DFT results

## AlCu, (11-20) film, about 8 Å thick ({110} on the underlying cubic axes), with Pt for the outermost Cu
DFT (PBEsol) results
workfunction: 4.69 eV

## diamond-cubic Ge (Fd-3m), (111) surface, 6.7 Å film, hydrogen-capped
HSEsol results
computed direct band gap: 1.210 eV

## Ga2In2Se3Te (P3m1, #156), In_{Te}^{×} defect, 32-atom supercell
PBE+D3(BJ) results
largest local spin magnetic moment μ_spin: 0.038 μ_B

## Al4La3O12Y (Im-3m, #229)
DFT (PBE) results
mean atomic volume: 10.9 Å3/atom

## Al2As4In3P (P1, #1)
PBEsol+D3(BJ) results
hole eff. mass (directional harmonic avg.): 0.112 m0

## Li2NbO6Ta (R-3, #148), Hf_{Nb} defect, 1 of 4 replaced
DFT (PBE) results
remark: doubtful: the moment doesn't fit the electron count, so bands are partly filled on this k-mesh
net spin magnetic moment per cell: 0.543 μ_B
largest local spin magnetic moment μ_spin: 0.026 μ_B

## PtSSe, atomically thin sheet
PW91 results
remark: doubtful: it includes the strain energy of another functional's geometry
enthalpy of mixing from the two-dimensional end members PtS2 and PtSe2 of the same structure type: 3.301 meV per atom

## beta-Ge3N4 (P63/m, #176), Al_{Ge} defect, 1 of 12 replaced
DFT (r2SCAN) results
computed largest energy gap near the Fermi level: 2.394 eV
computed HOMO-LUMO energy gap ΔEHL: 0.000 eV

## CNNaO (R3m, #160), (11-20)-oriented surface, t_film = 3.5 Å
DFT (LDA) results
CBM depth below vacuum: 1.90 eV

## S3SeZn4 (P3m1, #156)
Stillinger-Weber (force field) results
mean atomic volume: 20.6 Å3/atom

## Ag8OS3 (F-43m, #216)
r2SCAN0+D4 results
remark: doubtful: it includes the strain energy of another functional's geometry
ΔH_mix relative to Ag2O (Pn-3m) and Ag2S (Pn-3m): 30.77 meV per atom

## AlInBPAs2 (C2221)
PBE+D3 results
remark: doubtful: it includes the strain energy of another functional's geometry
ΔEf: -0.08 eV/atom

## RhTe2 (Pa-3), (001) surface, 9.6 Å film
MACE-MPA-0 (machine-learned potential) results
γ_surf: 0.47 J/m2

## AlBN2 (Cm), (010) surface, 5.3 Å film
DFT (PBEsol) results
ionization energy: 5.11 eV

## SiYb (Cmcm, #63), (001)-oriented surface, t_film = 5.8 Å
r2SCAN+rVV10 results
electronic DOS in a window of about ±0.2 eV centered on the Fermi energy: 1.050 states/eV per atom

## Zr3TaSe8 (P2/m)
optB86b-vdW results
computed Eg: 0.00 eV

## Ga2InN3 (P3m1, #156), N_{i}^{×} defect, 24-atom supercell
DFT (PBEsol) results
max. displacement of host atoms: 0.827 angstrom

## CuAl3 (C2/m), (010) surface, 7.0 Å film
DFT (r2SCAN) results
γ_surf: 1.07 J/m2

## α-Si3N4 (P31c), Ga substituting for Si (site 1 of 2), 1 in 12
MS2 results
remark: doubtful: the moment doesn't fit the electron count, so bands are partly filled on this k-mesh
net spin magnetic moment per cell: 0.500 μ_B
largest local spin magnetic moment μ_spin: 0.179 μ_B

## HfSSe (P3m1, #156)
LDA (VWN) results
computed direct band gap: 1.424 eV

## Mg3STe2 (P-3m1, #164), (11-20)-oriented surface, t_film = 8.0 Å
PET-OMat-S (machine-learned potential) results
γ_surf: 0.37 J/m2

## moncheite (PtTe2), Se_{Te} defect, 1 of 18 replaced
PBE+D3(BJ) results
electronic DOS in a window of about ±0.4 eV centered on the Fermi energy: 0.378 states/eV per atom

## anti-CdI2-type OTi2, (10-10)-oriented surface, t_film = 10.3 Å
DFT (PBE) results
electronic DOS in a window of about ±0.2 eV centered on the Fermi energy: 1.248 states/eV per atom

## As2CrV (Pmc21, #26), (010)-oriented surface, t_film = 12.3 Å
DFT (PBEsol) results
avg. NN distance rNN: 2.359 angstrom
separation of the film's two opposite outermost atomic planes: 10.55 angstrom
shortest interatomic contact: 2.286 angstrom

## fcc Ti, (111)-oriented surface, t_film = 19.0 Å
DFT (LDA) results
computed Eg: 0.00 eV
measured: bulk Ti (P63/mmc): band gap 0 eV (a metal, no gap)

## Al3GaTi3Zr (Pm, #6)
AM05 results
electronic DOS in a window of about ±0.4 eV centered on the Fermi energy: 0.839 states/eV per atom

## Al2NP (R3m, #160), Si_{Al} defect (4-fold site), 7.14% Si doping
DFT (PBE) results
a: 3.473 angstrom
cell parameter along the c axis: 17.44 angstrom
mean dopant–nearest-neighbour distance: 1.809 angstrom
relative change in volume per atom: -0.702 %

## cubic HgTe (F-43m, #216), (110)-oriented surface, t_film = 11.8 Å
hybrid DFT (HSE06) results
computed direct band gap: 0.902 eV
measured: bulk HgTe (F-43m): band gap 0 eV (a semimetal, at an unstated temperature)

## As3BGa2 (P3m1, #156), (11-20)-oriented surface, t_film = 7.7 Å
DFT (PBE) results
γ_surf: 0.39 J/m2

## CdMg8O10Zn (C2/m, #12)
revPBE results
average electron effective mass: 0.33 m0

## NiAs-type CuSn, (10-10)-oriented surface, t_film = 7.1 Å
WC results
electronic DOS in a window of about ±0.2 eV centered on the Fermi energy: 0.488 states/eV per atom

## BrCl3Cs2Li2 (P-4m2, #115)
DFT (PBE) results
average electron effective mass: 0.41 m0